Simulation summary

| Compound | Symmetry | Case | Functional | Result | expt. |
|---|---|---|---|---|---|
| β-copper gallium oxide | - | (100) biaxial strain, ε = -0.5% | GGA-PBEsol | unit-cell edge length a 5.371 Å; b-axis lattice constant 6.413 Å; lattice constant c 5.396 Å; density ρ 5.906 g/cm³; mean nearest-neighbor separation 1.875 Å; distance from oxygen to the closest atom in its first coordination shell 1.853 Å | CuGaO2 (Pna21): a = 5.46, b = 6.61, c = 5.274 Å (293 K, synchrotron powder X-ray diffraction, on the paper's own axes); unstrained CuGaO2 (R-3m): density = 6.034 g/cm³ (X-ray) |
| hexagonal WReS2Se2 | P-6m2 | 6 GPa | PBE+D3(BJ) | unit-cell edge length a 3.182 Å; lattice constant c 11.66 Å; density ρ 9.613 g/cm³; mean nearest-neighbor separation 2.444 Å; distance from tungsten to the closest atom in its first coordination shell 2.509 Å; maximum first-shell W–neighbour separation r_max 2.509 Å | - |
| tetragonal CaCdSn2 | P4/mmm | - | GGA-PBE | unit-cell edge length a 4.790 Å; lattice constant c 4.572 Å; density ρ 6.172 g/cm³; mean nearest-neighbor separation 3.311 Å; distance from calcium to the closest atom in its first coordination shell 3.311 Å; maximum first-shell Ca–neighbour separation r_max 3.387 Å | - |
| Li2Sr2CTe | Pmn21 | +0.8% uniaxial strain along [100] | GGA-PBEsol | unit-cell edge length a 4.143 Å; b-axis lattice constant 7.507 Å; lattice constant c 8.412 Å; density ρ 4.173 g/cm³; mean nearest-neighbor separation 2.528 Å; distance from tellurium to the closest atom in its first coordination shell 2.780 Å | - |
| tetragonal RbLiSr2Cl6 | P4/mmm | 3 GPa | GGA-PBE | unit-cell edge length a 5.463 Å; lattice constant c 10.93 Å; density ρ 2.446 g/cm³; mean nearest-neighbor separation 2.948 Å; average Sr-site bond length (6 nearest neighbors) 2.733 Å | - |
| orthorhombic PdS2 | Pbca | -1% biaxial strain in the (001) plane | rev-vdW-DF2 | unit-cell edge length a 5.460 Å; b-axis lattice constant 5.535 Å; lattice constant c 7.534 Å; density ρ 4.974 g/cm³; mean nearest-neighbor separation 2.178 Å; distance from sulfur to the closest atom in its first coordination shell 2.104 Å | PdS2 (Pbca): a = 5.46, b = 5.541, c = 7.531 Å (diffraction, on the paper's own axes); unstrained PdS2 (orthorhombic, Pbca): density = 4.71 g/cm³ |
| Ag6CSe | P-6m2 | at 12 GPa | GGA-PBEsol | unit-cell edge length a 4.320 Å; lattice constant c 7.606 Å; density ρ 9.971 g/cm³; mean nearest-neighbor separation 2.394 Å; mean radius of the first coordination shell around the silver site 2.577 Å | - |
| orthorhombic Ti2TaMoSe8 | Pmm2 | (010) biaxial strain, ε = -2.4% | rev-vdW-DF2 | unit-cell edge length a 3.344 Å; b-axis lattice constant 12.90 Å; lattice constant c 5.800 Å; density ρ 6.666 g/cm³; mean nearest-neighbor separation 2.549 Å; distance from selenium to the closest atom in its first coordination shell 2.540 Å | - |